Relaxed structures from a DFT study of Zr on Si's site in Si2CN4 (Aea2)

They can include metastable forms and reference structures, such as a clean host or a free molecule. Learned potentials proposed many of the starting structures, and made any amorphous part.

A periodic cell (C12N48Si23Zr, charge -2), relaxed in r2SCAN with forces of up to 0.24 eV/Å left:
84
Lattice="10.9346 0 0 5.4673 -6.963 -7.2743 5.4673 6.963 -7.2743" pbc="T T T"
N 19.339 -1.245 -11.951
C 19.174 -0.044 -11.898
N 13.762 -1.183 -11.808
C 13.692 0.022 -11.796
N 19.009 1.15 -11.778
N 13.587 1.224 -11.716
Si 7.772 -4.253 -9.661
Si 13.188 -4.158 -9.689
Si 10.475 -2.817 -9.726
Si 15.902 -2.755 -9.697
Si 11.492 2.846 -9.684
Si 17.057 2.843 -9.697
Si 8.796 4.346 -9.664
Si 14.284 4.138 -9.62
N 10.812 -1.167 -9.547
C 10.971 0.025 -9.506
C 16.483 0.033 -9.424
N 11.125 1.217 -9.416
N 16.855 1.179 -9.436
N 16.108 -1.111 -9.347
N 17.168 -3.692 -9.111
N 11.713 -3.715 -8.955
N 8.968 -3.159 -8.974
N 10.304 3.822 -8.958
N 14.426 -3.24 -8.936
N 13.028 3.166 -8.941
N 7.581 3.316 -8.926
N 15.774 3.664 -8.905
N 10.416 -5.576 -7.458
Zr 6.117 -4.69 -7.393
Si 11.369 -4.238 -7.313
Si 8.826 -2.841 -7.267
Si 7.8 2.792 -7.298
Si 13.107 2.796 -7.259
Si 10.4 4.379 -7.31
Si 14.196 -2.915 -7.246
C 8.341 -0.016 -7.156
N 8.358 1.191 -7.218
Si 15.977 3.898 -7.22
N 10.499 6.028 -7.231
N 8.332 -1.219 -7.052
C 13.527 -0.076 -7.051
N 15.669 -6.22 -7.007
N 13.751 -1.264 -7.038
N 13.283 1.114 -7.021
C 16.066 6.566 -6.932
N 5.587 5.439 -6.805
N 12.966 -3.934 -6.54
N 15.691 -3.267 -6.503
N 10.37 -3.032 -6.511
N 6.244 2.876 -6.521
N 11.665 3.394 -6.51
N 14.436 3.613 -6.514
N 8.928 3.805 -6.507
N 7.707 -3.823 -6.428
Si 4.958 -2.862 -4.878
Si 11.507 2.915 -4.852
Si 14.274 4.067 -4.858
Si 8.771 4.18 -4.855
Si 13.188 -4.168 -4.841
Si 7.776 -4.096 -4.772
Si 10.484 -2.737 -4.83
Si 6.094 2.72 -4.812
N 5.392 -1.233 -4.658
N 10.992 1.298 -4.682
C 10.935 0.093 -4.612
N 10.844 -1.108 -4.499
C 5.541 -0.048 -4.54
N 5.696 1.14 -4.364
N 6.208 -3.789 -4.093
N 11.675 -3.758 -4.094
N 3.442 -3.132 -4.074
N 7.608 3.142 -4.101
N 13.088 3.053 -4.113
N 4.872 3.748 -4.129
N 10.305 3.919 -4.111
N 8.973 -3.101 -4.033
N 8.022 1.15 -2.183
N 2.996 -0.989 -2.095
C 8.27 -0.024 -2.096
N 8.528 -1.2 -1.967
N 2.365 1.211 -1.58
C 3.209 0.104 -1.438
C 4.506 0.178 -0.425

A periodic cell (C24N96Si47Zr, charge -2), relaxed in r2SCAN with forces of up to 0.15 eV/Å left:
168
Lattice="0 -13.9259 0 0 0 -14.5487 10.9346 -6.963 -7.2743" pbc="T T T"
N 10.221 -17.231 -21.071
Si 7.626 -18.12 -19.383
Si 10.389 -16.835 -19.446
Si 8.753 -9.848 -19.424
N 8.432 -8.193 -19.265
N 10.73 -15.189 -19.185
C 8.165 -7.016 -19.198
N 7.888 -5.847 -19.076
N 10.254 -10.225 -18.656
N 8.885 -17.193 -18.641
N 7.509 -10.753 -18.648
Si 8.733 -16.758 -16.986
Si 7.646 -11.094 -16.965
Si 10.393 -9.806 -16.987
Si 4.94 -9.707 -16.973
Si 5.949 -4.071 -16.957
N 8.413 -15.109 -16.779
C 8.187 -13.923 -16.762
N 10.749 -8.163 -16.785
N 7.979 -12.736 -16.703
N 5.292 -8.076 -16.734
C 5.441 -6.883 -16.729
N 5.589 -5.691 -16.667
N 7.491 -17.68 -16.233
N 10.245 -17.122 -16.218
N 6.175 -10.642 -16.241
N 8.889 -10.152 -16.225
N 3.435 -10.077 -16.24
N 4.757 -3.096 -16.24
C 3.156 -13.793 -15.968
C 4.467 -13.724 -14.953
N 4.931 -12.525 -14.715
Zr 0.643 -11.719 -14.715
Si 7.585 -18.024 -14.557
Si 4.854 -16.485 -14.59
Si 5.836 -11.163 -14.604
Si 2.261 -4.156 -14.572
Si 10.393 -16.766 -14.54
N 4.966 -14.843 -14.475
Si 3.287 -9.771 -14.532
Si 8.652 -9.807 -14.549
N 2.807 -5.755 -14.478
C 2.792 -6.96 -14.404
N 10.741 -15.124 -14.292
C 10.914 -13.93 -14.309
N 2.784 -8.161 -14.281
N 8.273 -8.158 -14.3
C 8.055 -6.964 -14.318
N 7.829 -5.774 -14.283
N 0.01 -1.517 -14.15
N 6.12 -17.475 -13.816
N 8.881 -17.153 -13.816
N 7.45 -10.845 -13.837
N 10.193 -10.145 -13.798
N 4.842 -9.962 -13.794
N 0.7 -4.065 -13.8
N 3.39 -3.142 -13.771
N 2.192 -10.788 -13.709
Si 8.712 -16.758 -12.154
Si 5.947 -4.028 -12.178
Si 2.266 -11.066 -12.061
Si 7.616 -11.128 -12.148
Si 10.369 -9.797 -12.12
Si 4.951 -9.673 -12.117
Si 0.555 -4.263 -12.093
Si 3.228 -2.785 -12.114
N 5.508 -5.661 -12.021
N 8.321 -15.13 -11.927
C 8.126 -13.942 -11.9
N 10.725 -8.166 -11.854
C 10.899 -6.972 -11.875
C 5.416 -6.858 -11.914
N 2.805 -15.109 -11.766
C 2.717 -13.906 -11.788
N 7.937 -12.754 -11.798
C 0.009 -7.048 -11.827
N 2.592 -12.707 -11.735
N 5.316 -8.053 -11.747
N 0.221 -5.865 -11.669
N 7.478 -17.706 -11.396
N 10.236 -17.079 -11.417
N 0.705 -10.765 -11.359
N 6.137 -10.687 -11.372
N 8.859 -10.178 -11.377
N 2.05 -3.805 -11.355
N 4.756 -3.095 -11.357
N 3.45 -10.06 -11.322
Si 7.622 -18.123 -9.73
Si 4.925 -16.705 -9.682
Si 10.361 -16.732 -9.734
Si 0.541 -11.113 -9.687
Si 5.965 -11.078 -9.71
Si 8.725 -9.853 -9.686
Si 3.271 -9.735 -9.654
Si 2.202 -4.12 -9.674
N 7.858 -5.869 -9.558
N 10.547 -15.071 -9.451
C 5.419 -13.892 -9.455
N 5.516 -12.692 -9.486
C 8.153 -7.037 -9.49
C 0.005 -0.01 -9.48
N 5.314 -15.091 -9.358
N 0.196 -12.747 -9.392
N 8.435 -8.208 -9.379
C 2.74 -6.927 -9.387
N 2.605 -5.73 -9.363
N 2.877 -8.123 -9.338
N 8.884 -17.232 -8.966
N 6.129 -17.704 -8.949
N 7.482 -10.793 -8.944
N 2.05 -10.724 -8.931
N 10.213 -10.306 -8.942
N 4.787 -10.096 -8.919
N 0.683 -3.774 -8.928
N 3.405 -3.131 -8.934
Si 8.751 -16.869 -7.273
Si 7.623 -11.209 -7.277
Si 2.21 -11.073 -7.253
Si 10.426 -10.034 -7.255
Si 0.507 -4.134 -7.253
Si 5.96 -4.135 -7.269
Si 3.243 -2.787 -7.257
Si 4.946 -9.763 -7.243
N 10.091 -20.139 -7.069
N 8.329 -15.228 -7.087
C 8.121 -14.045 -7.096
N 7.896 -12.856 -7.059
N 2.869 -15.088 -6.992
C 2.739 -13.891 -7.022
N 2.613 -12.693 -6.998
C 10.484 -7.355 -6.999
C 5.44 -6.951 -7.022
N 0.157 -5.773 -6.996
N 5.513 -5.75 -7.04
N 5.363 -8.153 -6.945
N 7.478 -17.778 -6.518
N 6.137 -10.772 -6.512
N 0.695 -10.742 -6.503
N 8.891 -10.321 -6.522
N 3.416 -10.085 -6.514
N 2.022 -3.75 -6.505
N 4.756 -3.15 -6.508
Si 4.919 -16.689 -4.831
Si 0.548 -11.119 -4.818
Si 5.977 -11.071 -4.824
Si 3.249 -9.754 -4.828
Si 2.223 -4.081 -4.819
N 5.369 -15.073 -4.62
C 5.449 -13.872 -4.587
N 0.114 -12.739 -4.582
N 2.774 -8.133 -4.568
C 2.725 -6.922 -4.601
N 2.673 -5.712 -4.585
N 5.535 -12.671 -4.506
N 6.121 -17.684 -4.096
N 2.12 -10.853 -4.116
N 4.792 -10.04 -4.114
N 0.675 -3.794 -4.109
N 3.381 -3.026 -4.08
Si 2.263 -11.178 -2.387
Si 0.587 -4.16 -2.431
Si 3.246 -2.58 -2.375
C 0.011 -6.97 -2.207
N 0.406 -5.829 -2.188
N 2.909 -14.889 -2.051
N 0.709 -10.658 -1.851
N 2.039 -3.647 -1.664
N 2.322 -12.677 -1.572

A periodic cell (C12N48Si23Zr), relaxed in HSE06 with forces of up to 0.15 eV/Å left:
84
Lattice="10.9346 0 0 5.4673 -6.963 -7.2743 5.4673 6.963 -7.2743" pbc="T T T"
C 16.379 0.041 -14.365
C 10.761 -0.28 -14.101
N 19.326 -1.163 -11.923
N 13.868 -1.132 -11.899
C 19.12 0.019 -11.926
N 18.9 1.195 -11.879
C 13.669 0.05 -11.84
N 13.468 1.229 -11.727
Si 7.739 -4.199 -9.796
Si 15.923 -2.857 -9.756
Si 13.173 -4.131 -9.694
Si 10.413 -2.781 -9.717
Si 16.93 2.744 -9.737
Si 11.45 2.86 -9.73
Si 8.667 4.105 -9.658
Si 14.239 4.17 -9.695
N 16.552 1.109 -9.57
N 10.664 -1.131 -9.455
C 16.447 -0.079 -9.5
C 10.907 0.042 -9.492
N 11.146 1.217 -9.478
N 16.34 -1.269 -9.379
N 17.116 -3.924 -9.162
N 11.67 -3.7 -8.957
N 8.914 -3.228 -8.977
N 12.954 3.271 -8.98
N 15.709 3.657 -8.959
N 10.214 3.786 -8.959
N 14.456 -3.259 -8.898
N 7.494 3.072 -8.938
Si 11.477 -4.104 -7.291
Si 8.735 -2.872 -7.296
Si 14.109 -2.675 -7.29
N 13.481 -1.114 -7.346
Si 7.701 2.727 -7.264
Si 13.137 2.894 -7.311
Si 15.936 3.995 -7.298
Si 10.381 4.18 -7.298
Zr 5.752 -4.322 -7.227
C 13.515 0.08 -7.212
N 11.117 -5.74 -7.068
C 8.226 -0.067 -7.051
N 13.531 1.267 -7.054
N 5.608 5.553 -7.09
N 10.703 5.824 -7.069
N 8.252 -1.265 -7.046
N 8.201 1.134 -7.003
N 11.632 3.252 -6.556
N 14.393 3.81 -6.565
N 5.036 -6.098 -6.548
N 7.595 -3.874 -6.505
N 12.976 -3.732 -6.526
N 10.265 -3.141 -6.544
N 6.168 2.99 -6.516
N 8.872 3.787 -6.546
N 15.578 -2.82 -6.431
Si 13.12 -4.129 -4.86
Si 10.411 -2.781 -4.866
Si 11.495 2.852 -4.891
Si 8.745 4.193 -4.88
Si 14.244 4.175 -4.896
Si 7.68 -4.105 -4.819
Si 4.859 -2.685 -4.753
Si 6.039 2.819 -4.815
C 10.957 0.033 -4.663
N 11.107 1.222 -4.656
N 10.807 -1.156 -4.621
C 5.439 0.055 -4.37
N 5.701 1.218 -4.415
N 5.177 -1.11 -4.245
N 13.043 3.173 -4.185
N 10.266 3.826 -4.159
N 11.606 -3.772 -4.115
N 6.123 -3.719 -4.14
N 3.373 -3.185 -4.052
N 8.894 -3.113 -4.102
N 7.551 3.233 -4.088
N 4.818 3.824 -4.126
N 2.68 1.137 -2.269
C 2.715 -0.061 -2.205
C 8.277 0.019 -2.171
N 7.998 1.185 -2.188
N 2.743 -1.255 -2.085
N 8.568 -1.142 -2.102

A periodic cell (C12N48Si23Zr, charge -1, net moment 1 μB), relaxed in HSE06 with forces of up to 0.29 eV/Å left:
84
Lattice="10.9346 0 0 5.4673 -6.963 -7.2743 5.4673 6.963 -7.2743" pbc="T T T"
C 16.413 0.04 -14.35
N 19.324 -1.16 -11.915
N 13.968 -1.117 -11.858
C 19.141 0.025 -11.904
C 13.693 0.051 -11.827
N 18.948 1.206 -11.829
N 13.422 1.216 -11.738
Si 7.747 -4.191 -9.771
Si 13.169 -4.122 -9.706
Si 15.953 -2.915 -9.703
Si 10.423 -2.785 -9.712
Si 16.932 2.737 -9.706
Si 11.457 2.866 -9.721
Si 14.236 4.162 -9.688
Si 8.681 4.123 -9.642
N 10.738 -1.138 -9.482
C 16.456 -0.096 -9.468
C 10.931 0.044 -9.493
N 16.558 1.101 -9.49
N 11.118 1.228 -9.456
N 16.356 -1.289 -9.397
N 17.135 -3.987 -9.149
N 8.924 -3.194 -8.971
N 12.964 3.246 -8.963
N 11.665 -3.72 -8.95
N 14.427 -3.238 -8.92
N 7.506 3.088 -8.926
N 15.724 3.698 -8.947
N 10.229 3.801 -8.942
Si 11.485 -4.097 -7.275
Si 8.738 -2.849 -7.283
Si 14.155 -2.715 -7.277
N 13.525 -1.136 -7.301
Si 13.149 2.875 -7.292
Si 15.94 4.076 -7.281
Si 10.406 4.18 -7.276
Zr 5.725 -4.529 -7.19
C 13.542 0.057 -7.188
Si 7.703 2.771 -7.245
N 15.313 -6.154 -7.112
N 11.104 -5.735 -7.053
N 8.359 -1.202 -7.086
N 10.787 5.814 -7.053
C 8.266 -0.013 -7.039
N 13.544 1.249 -7.046
N 5.535 5.644 -6.984
C 15.879 6.717 -7.05
N 8.184 1.184 -6.941
N 14.392 3.817 -6.562
N 7.623 -3.827 -6.505
N 12.983 -3.74 -6.509
N 10.285 -3.117 -6.539
N 6.171 3.057 -6.521
N 11.638 3.222 -6.539
N 8.887 3.821 -6.534
N 15.599 -2.872 -6.418
Si 7.675 -4.109 -4.855
Si 11.509 2.836 -4.863
Si 8.77 4.202 -4.857
Si 14.245 4.176 -4.893
Si 13.134 -4.124 -4.841
Si 10.41 -2.806 -4.849
Si 4.867 -2.688 -4.766
Si 6.04 2.839 -4.832
N 11.167 1.188 -4.662
N 10.798 -1.18 -4.566
C 10.98 0.005 -4.637
N 5.709 1.222 -4.497
C 5.446 0.06 -4.415
N 5.182 -1.102 -4.266
N 13.06 3.169 -4.174
N 11.608 -3.803 -4.096
N 6.128 -3.717 -4.128
N 8.898 -3.146 -4.085
N 7.54 3.263 -4.094
N 4.817 3.823 -4.119
N 10.272 3.788 -4.127
N 3.377 -3.161 -4.034
N 2.779 1.154 -2.285
N 7.965 1.174 -2.311
C 2.775 -0.042 -2.195
C 8.239 0.013 -2.224
N 2.771 -1.236 -2.053
N 8.506 -1.154 -2.113

A periodic cell (C12N48Si23Zr, charge -2), relaxed in HSE06:
84
Lattice="10.9346 0 0 5.4673 -6.963 -7.2743 5.4673 6.963 -7.2743" pbc="T T T"
C 16.349 0.042 -14.336
C 11.182 -0.029 -14.061
N 12.101 0.522 -13.276
C 13.111 0.115 -12.323
N 13.392 -1.148 -12.164
N 19.272 -1.204 -11.888
C 19.119 -0.014 -11.928
N 18.955 1.177 -11.915
N 13.667 1.129 -11.691
Si 7.618 -4.11 -9.744
Si 13.133 -4.126 -9.722
Si 10.385 -2.821 -9.724
Si 15.833 -2.757 -9.74
Si 11.478 2.819 -9.713
Si 16.927 2.865 -9.704
Si 8.746 4.171 -9.706
Si 14.207 4.153 -9.687
N 10.731 -1.177 -9.496
C 10.905 0.01 -9.487
C 16.391 0.047 -9.463
N 16.647 1.219 -9.456
N 16.167 -1.128 -9.395
N 11.053 1.199 -9.416
N 17.027 -3.79 -9.13
N 11.612 -3.769 -8.964
N 8.875 -3.196 -8.969
N 14.336 -3.161 -8.955
N 7.506 3.251 -8.955
N 10.26 3.811 -8.964
N 12.98 3.18 -8.939
N 15.718 3.81 -8.938
Zr 5.969 -4.825 -7.278
Si 11.439 -4.104 -7.282
Si 14.212 -2.85 -7.263
Si 8.707 -2.841 -7.267
Si 7.675 2.823 -7.289
Si 13.117 2.804 -7.268
Si 10.384 4.169 -7.282
Si 15.89 4.2 -7.242
N 8.291 -1.201 -7.075
C 8.202 -0.006 -7.122
N 8.119 1.191 -7.129
N 10.752 5.814 -7.058
N 11.019 -5.728 -7.037
N 13.914 -1.196 -6.998
C 13.651 -0.026 -7.04
N 13.381 1.144 -7.024
N 5.246 5.745 -6.886
N 6.144 3.084 -6.552
N 8.882 3.792 -6.556
N 7.645 -3.864 -6.478
N 12.948 -3.775 -6.531
N 15.617 -3.375 -6.469
N 10.276 -3.076 -6.546
N 11.609 3.222 -6.528
N 14.362 3.723 -6.537
Si 13.137 -4.134 -4.857
Si 4.956 -2.886 -4.876
Si 10.4 -2.761 -4.851
Si 6.01 2.79 -4.866
Si 14.205 4.124 -4.889
Si 8.595 4.34 -4.911
Si 7.765 -4.257 -4.817
Si 11.386 2.913 -4.844
N 5.322 -1.225 -4.737
C 5.488 -0.04 -4.668
N 10.774 -1.115 -4.597
C 10.864 0.084 -4.617
N 5.649 1.148 -4.554
N 10.952 1.282 -4.587
N 12.978 3.148 -4.16
N 10.18 3.958 -4.164
N 6.191 -3.794 -4.098
N 11.634 -3.728 -4.107
N 3.431 -3.191 -4.085
N 8.914 -3.142 -4.081
N 7.514 3.176 -4.116
N 4.764 3.741 -4.113
N 2.969 -1.111 -2.257
N 8.306 -1.178 -2.177
C 8.184 0.013 -2.176
C 2.667 0.038 -2.138
N 8.053 1.209 -2.129
N 2.343 1.197 -1.97

A periodic cell (C12N48Si23Zr, charge -3, net moment 1 μB), relaxed in HSE06:
84
Lattice="10.9346 0 0 5.4673 -6.963 -7.2743 5.4673 6.963 -7.2743" pbc="T T T"
N 19.344 -1.231 -11.943
C 19.167 -0.04 -11.896
N 13.794 -1.155 -11.82
C 13.697 0.043 -11.811
N 18.987 1.145 -11.781
N 13.578 1.235 -11.725
Si 13.188 -4.142 -9.687
Si 10.467 -2.816 -9.716
Si 15.928 -2.799 -9.679
Si 11.497 2.847 -9.68
Si 17.039 2.835 -9.685
Si 7.772 -4.259 -9.647
N 10.826 -1.164 -9.559
Si 14.276 4.141 -9.625
Si 8.791 4.327 -9.644
C 10.989 0.021 -9.517
N 16.141 -1.13 -9.372
C 16.478 0.018 -9.429
N 11.152 1.204 -9.436
N 16.814 1.171 -9.434
N 17.176 -3.751 -9.138
N 11.709 -3.713 -8.953
N 8.965 -3.139 -8.968
N 14.426 -3.236 -8.931
N 13.025 3.176 -8.929
N 7.566 3.299 -8.917
N 15.766 3.681 -8.903
N 10.292 3.784 -8.94
N 10.488 -5.611 -7.438
Zr 6.13 -4.836 -7.387
Si 11.366 -4.236 -7.311
Si 8.809 -2.834 -7.262
Si 7.785 2.811 -7.282
Si 10.403 4.362 -7.305
Si 14.217 -2.925 -7.233
N 8.329 1.211 -7.176
Si 13.116 2.798 -7.249
Si 15.972 3.948 -7.219
N 10.523 6.003 -7.236
N 15.495 -6.249 -7.071
N 8.385 -1.183 -7.06
C 13.552 -0.072 -7.057
C 8.349 0.009 -7.137
N 13.762 -1.253 -7.05
N 13.324 1.117 -7.03
C 16.004 6.598 -6.958
N 5.565 5.483 -6.816
N 12.952 -3.914 -6.532
N 15.671 -3.277 -6.468
N 10.355 -3.047 -6.505
N 6.233 2.918 -6.515
N 11.664 3.37 -6.501
N 14.432 3.638 -6.513
N 8.925 3.817 -6.5
N 7.684 -3.762 -6.424
Si 4.946 -2.868 -4.87
Si 14.269 4.075 -4.856
Si 13.186 -4.162 -4.838
Si 7.765 -4.078 -4.793
Si 10.482 -2.75 -4.828
Si 6.085 2.739 -4.812
Si 11.518 2.91 -4.834
Si 8.774 4.196 -4.847
N 11.032 1.276 -4.674
N 5.358 -1.219 -4.637
C 10.952 0.081 -4.611
N 10.844 -1.114 -4.513
C 5.529 -0.042 -4.548
N 5.707 1.142 -4.408
N 6.21 -3.772 -4.076
N 11.674 -3.762 -4.082
N 13.1 3.056 -4.119
N 7.594 3.17 -4.096
N 4.862 3.753 -4.119
N 10.3 3.901 -4.106
N 3.435 -3.142 -4.05
N 8.975 -3.107 -4.031
N 8.003 1.15 -2.226
N 3.032 -1.019 -2.054
C 8.252 -0.015 -2.132
N 8.506 -1.187 -2.017
N 2.457 1.201 -1.619
C 3.255 0.097 -1.444
C 4.554 0.163 -0.423

A periodic cell (C12N48Si23Zr, charge +1, net moment 1 μB), relaxed in HSE06 with forces of up to 0.14 eV/Å left:
84
Lattice="10.9346 0 0 5.4673 -6.963 -7.2743 5.4673 6.963 -7.2743" pbc="T T T"
C 16.377 0.044 -14.353
C 10.754 -0.344 -14.184
N 19.333 -1.156 -11.945
N 13.84 -1.14 -11.913
C 13.661 0.044 -11.858
C 19.131 0.026 -11.926
N 18.934 1.206 -11.868
N 13.462 1.225 -11.761
Si 7.737 -4.179 -9.788
Si 15.909 -2.836 -9.755
Si 16.948 2.747 -9.751
Si 13.172 -4.128 -9.692
Si 10.421 -2.776 -9.712
Si 11.445 2.855 -9.726
Si 8.678 4.125 -9.663
Si 14.219 4.18 -9.703
C 16.426 -0.058 -9.49
C 10.918 0.042 -9.48
N 16.549 1.13 -9.545
N 11.143 1.22 -9.463
N 16.306 -1.245 -9.381
N 10.69 -1.134 -9.45
N 17.115 -3.881 -9.146
N 11.668 -3.712 -8.957
N 8.917 -3.212 -8.976
N 12.953 3.272 -8.98
N 15.701 3.649 -8.965
N 10.218 3.796 -8.96
N 14.45 -3.251 -8.903
N 7.494 3.099 -8.938
Si 11.482 -4.108 -7.288
Si 8.755 -2.861 -7.296
Si 14.122 -2.686 -7.286
N 13.526 -1.114 -7.3
Si 7.713 2.738 -7.269
Si 13.123 2.888 -7.308
Si 15.909 3.923 -7.303
Si 10.385 4.188 -7.296
Zr 5.792 -4.327 -7.237
C 13.532 0.08 -7.192
N 5.652 5.504 -7.227
N 11.107 -5.736 -7.055
N 13.526 1.27 -7.055
N 10.709 5.826 -7.057
N 8.27 -1.261 -7.031
C 8.207 -0.065 -7.043
N 8.145 1.133 -6.999
N 15.906 -6.188 -6.624
N 11.627 3.251 -6.552
N 14.386 3.815 -6.564
N 7.608 -3.87 -6.507
N 12.987 -3.742 -6.529
N 10.276 -3.133 -6.543
N 6.178 3.018 -6.5
N 8.874 3.788 -6.547
N 15.599 -2.867 -6.438
Si 13.131 -4.122 -4.861
Si 10.416 -2.769 -4.866
Si 11.489 2.856 -4.885
Si 8.743 4.188 -4.879
Si 14.237 4.177 -4.888
Si 7.69 -4.103 -4.815
Si 4.872 -2.692 -4.76
Si 6.035 2.817 -4.794
C 10.958 0.04 -4.651
N 10.814 -1.15 -4.61
N 11.101 1.231 -4.639
C 5.448 0.05 -4.395
N 5.682 1.22 -4.437
N 5.213 -1.119 -4.281
N 13.041 3.174 -4.179
N 10.263 3.838 -4.154
N 11.613 -3.768 -4.12
N 6.127 -3.737 -4.145
N 3.38 -3.169 -4.057
N 8.895 -3.108 -4.102
N 7.55 3.227 -4.087
N 4.818 3.837 -4.126
C 2.704 -0.04 -2.184
C 8.282 0.022 -2.167
N 2.626 1.158 -2.207
N 8.011 1.187 -2.19
N 2.763 -1.234 -2.094
N 8.577 -1.141 -2.081

A periodic cell (C12N48Si23Zr, charge +2), relaxed in HSE06 with forces of up to 0.15 eV/Å left:
84
Lattice="10.9346 0 0 5.4673 -6.963 -7.2743 5.4673 6.963 -7.2743" pbc="T T T"
C 16.332 -0.015 -14.322
C 11.855 0.233 -14.122
N 19.002 1.256 -12.138
N 13.647 -1.329 -11.969
C 19.164 0.087 -11.912
N 19.349 -1.079 -11.679
C 13.603 -0.161 -11.699
N 13.523 1.007 -11.403
N 11.61 3.051 -11.359
Si 7.617 -4.226 -9.82
Si 15.906 -2.659 -9.813
Si 16.905 2.91 -9.706
Si 8.719 4.084 -9.676
Si 14.224 4.219 -9.725
Si 13.171 -4.1 -9.642
Si 10.36 -2.842 -9.648
Si 11.483 2.779 -9.647
N 16.292 -1.063 -9.532
C 16.316 0.141 -9.517
N 16.327 1.337 -9.454
N 10.647 -1.205 -9.301
C 10.93 -0.033 -9.318
N 11.216 1.137 -9.283
N 16.997 -3.825 -9.159
N 8.841 -3.373 -8.957
N 11.628 -3.817 -8.948
N 14.416 -3.088 -8.894
N 7.507 3.068 -8.946
N 13.002 3.327 -8.94
N 10.24 3.745 -8.949
N 15.777 4.026 -8.937
Zr 15.784 -4.725 -7.855
Si 11.423 -4.167 -7.268
Si 8.562 -3.129 -7.283
Si 7.643 2.595 -7.286
Si 13.231 3.058 -7.256
Si 10.354 4.131 -7.284
Si 14.099 -2.56 -7.216
Si 16.016 4.309 -7.246
N 13.807 -0.933 -7.069
N 7.792 0.883 -7.082
N 11.244 -5.834 -7.038
N 7.963 -1.54 -6.975
C 7.89 -0.327 -7.048
C 13.762 0.272 -7.027
N 10.49 5.807 -7.022
N 5.815 6.15 -6.981
N 6.639 -5.459 -6.873
N 13.732 1.465 -6.947
N 11.688 3.325 -6.551
N 12.886 -3.597 -6.533
N 10.12 -3.29 -6.539
N 15.539 -3.219 -6.505
N 6.179 3.212 -6.494
N 8.897 3.538 -6.536
N 14.444 4.133 -6.543
N 7.671 -4.527 -6.444
Si 13.114 -4.057 -4.876
Si 10.346 -2.796 -4.906
Si 11.477 2.873 -4.912
Si 8.687 4.024 -4.9
Si 4.951 -2.888 -4.847
N 10.628 -1.132 -4.756
C 10.863 0.049 -4.764
Si 5.966 2.773 -4.81
Si 14.236 4.279 -4.817
Si 7.694 -4.392 -4.681
N 11.078 1.231 -4.72
N 5.39 -1.256 -4.635
C 5.467 -0.057 -4.645
N 5.549 1.146 -4.611
N 13.01 3.228 -4.191
N 10.228 3.843 -4.172
N 11.607 -3.692 -4.106
N 3.426 -3.187 -4.077
N 8.863 -3.225 -4.096
N 7.526 3.038 -4.057
N 4.798 3.818 -4.072
N 2.358 1.069 -2.395
N 8.418 -1.02 -2.303
C 2.619 -0.097 -2.283
N 2.831 -1.265 -2.106
C 8.429 0.134 -2.089
N 8.52 1.357 -1.807

A periodic cell (C12N48Si23Zr, charge +2), relaxed in DD-RSH-CAM with forces of up to 0.18 eV/Å left:
84
Lattice="10.9346 0 0 5.4673 -6.963 -7.2743 5.4673 6.963 -7.2743" pbc="T T T"
C 16.301 0.011 -14.327
N 11.032 0.202 -14.171
C 19.15 -0.007 -11.961
N 18.898 1.157 -11.978
N 13.644 -1.252 -11.883
N 19.408 -1.171 -11.923
C 13.582 -0.066 -11.803
N 13.496 1.122 -11.695
Si 7.622 -4.21 -9.755
Si 15.867 -2.725 -9.789
Si 10.379 -2.878 -9.675
Si 11.414 2.763 -9.668
Si 16.95 2.817 -9.744
Si 8.71 4.108 -9.697
Si 14.173 4.149 -9.672
Si 13.17 -4.165 -9.639
N 16.202 -1.133 -9.46
C 16.372 0.043 -9.497
N 16.526 1.22 -9.471
N 10.689 -1.233 -9.43
C 10.908 -0.058 -9.437
N 11.131 1.116 -9.399
N 16.978 -3.857 -9.197
N 11.641 -3.83 -8.937
N 8.866 -3.317 -8.924
N 14.417 -3.206 -8.874
N 7.481 3.15 -8.934
N 12.929 3.239 -8.93
N 10.197 3.724 -8.924
N 15.697 3.743 -8.921
Zr 15.835 -4.832 -7.855
Si 11.436 -4.157 -7.252
Si 8.734 -2.894 -7.266
Si 7.685 2.699 -7.293
Si 13.03 2.859 -7.263
Si 15.781 3.614 -7.275
Si 10.319 4.16 -7.272
Si 14.122 -2.711 -7.206
N 7.137 -5.004 -7.136
N 13.786 -1.1 -7.052
C 8.116 -0.126 -7.066
C 13.608 0.077 -7.057
N 7.996 1.061 -7.095
N 10.583 5.81 -7.05
N 11.084 -5.785 -7.017
N 8.218 -1.314 -6.995
N 13.445 1.251 -7.028
C 6.511 -6.034 -6.779
N 12.935 -3.751 -6.525
N 15.553 -3.325 -6.492
N 10.265 -3.133 -6.524
N 6.161 3.049 -6.465
N 11.572 3.262 -6.511
N 8.827 3.706 -6.519
N 14.335 3.755 -6.51
N 7.692 -3.996 -6.4
Si 13.12 -4.153 -4.86
Si 4.92 -2.933 -4.864
Si 10.398 -2.757 -4.853
Si 8.653 4.111 -4.865
Si 11.421 2.875 -4.846
Si 14.209 4.146 -4.82
Si 7.695 -4.211 -4.702
N 5.297 -1.286 -4.705
Si 5.99 2.688 -4.75
N 10.701 -1.121 -4.592
C 5.475 -0.115 -4.637
C 10.87 0.061 -4.644
N 11.02 1.243 -4.638
N 5.661 1.065 -4.527
N 10.182 3.866 -4.158
N 6.146 -3.846 -4.062
N 11.622 -3.724 -4.105
N 3.421 -3.264 -4.073
N 8.893 -3.163 -4.051
N 12.954 3.227 -4.136
N 4.768 3.696 -4.074
N 7.518 3.077 -4.044
N 2.457 1.095 -2.454
C 2.685 -0.065 -2.34
N 2.893 -1.231 -2.199
N 8.438 -1.121 -2.142
C 8.41 0.045 -2.044
N 8.473 1.27 -1.865
